First-principles data

Ba4SiGeO8 (Pmn21); HSE; energy of formation: -2.82 eV per atom
TaCo2Al (Fm-3m), -2.25% uniaxial strain along [110], other dimensions held; GGA-PBEsol; density of states within about 0.2 eV of the Fermi level: 0.489 states/eV per atom; mean Fermi velocity: 2.774 10⁵ m/s; spin polarisation near the Fermi level: 9.45 %; largest spin moment on one atom: 0.964 μB; energy relative to the unstrained cell: 8.124 meV/atom; uniaxial stress, positive in tension: -8.964 GPa [experiment: unstrained TaCo2Al (Fm-3m): ordered moment = 0.75 μB (for Co)]
Ir2MnGa (P4/mmm), lattice parameters set to Ir2ZnGa values; optB86b-vdW; net moment: 1.04 μB per atom
WRu2Cu (Ama2); GGA-PBEsol; bulk modulus: 297 GPa
Re2CoGa (F-43m); MS2 (remark: doubtful: it includes the strain energy of another functional's geometry); energy of formation: 0.01 eV per atom
Zr3Te2Se (R32); rMS-RPBEl; energy of formation: -1.06 eV per atom
MgRh3In2 (P-3m1); HSE; theoretical band gap: 0.00 eV
Zn2HfO4 (Imma); BLYP; theoretical band gap: 2.06 eV
In5Ga2Sb7 (I-4m2); HSE (remark: doubtful: it includes the strain energy of another functional's geometry); energy of formation: -0.22 eV per atom
Au3TaSe4 (P-43m); r²SCAN; lowest optical phonon at the zone centre (negative if imaginary): 25.44 cm⁻¹
PbZn3Se2Te2 (Cm); PET-OMAD-S (machine-learned potential); highest zone-centre vibration of the computed cell: 212.8 cm⁻¹
HfSe2 (Pca21); PBEsol0; lowest optical phonon at the zone centre (negative if imaginary): 60.79 cm⁻¹
Nb3Ru2Mo4 (P-3m1); SCAN (remark: doubtful); density of states within about 0.2 eV of the Fermi level: 0.880 states/eV per atom
Sr2GaSbO6 (I4/m); r²SCAN; mean electronic relative permittivity: 3.985; long-wavelength refractive index (mean over directions): 1.996; birefringence (extraordinary less ordinary index): 0.007
Cr2Zn (I4/mmm); PET-OMat-S (machine-learned potential) (remark: not the ground state); energy of formation: 0.15 eV per atom
Ba2SmZrO6 (C2/m); MACE-MPA-0 (machine-learned potential) (remark: without LO-TO splitting); top optical phonon: 655 cm⁻¹
TiWV2Ge2 (P4mm); r²SCAN; density of states within about 0.2 eV of the Fermi level: 0.566 states/eV per atom
MnAu5 (Cmmm); MVS; net moment: 0.76 μB per atom
Ni3Sn (I4/mmm), biaxially strained by -1% in the (110) plane; GGA-PBEsol (remark: without LO-TO splitting); top optical phonon: 268 cm⁻¹
LiMg3Sc4Pt4 (P-1); PET-MAD-S 1.6 (machine-learned potential); transverse speed of sound in a polycrystal: 2.248 km/s; elastic Debye temperature: 284.9 K
SrIrZn2 (R3m); SG4; energy of formation: -0.19 eV per atom
wurtzite MgTe (P6_3mc), -2% [11-20] uniaxial strain; r²SCAN; mean transverse strain: 0.648 %
TaTiCrRu (P4mm); MACE-MPA-0 (machine-learned potential); energy of formation: -0.36 eV per atom
Cd2Ni3Si (R-3m), lattice parameters set to Mg2Ni3Si values; GGA-PBEsol; theoretical band gap: 0.00 eV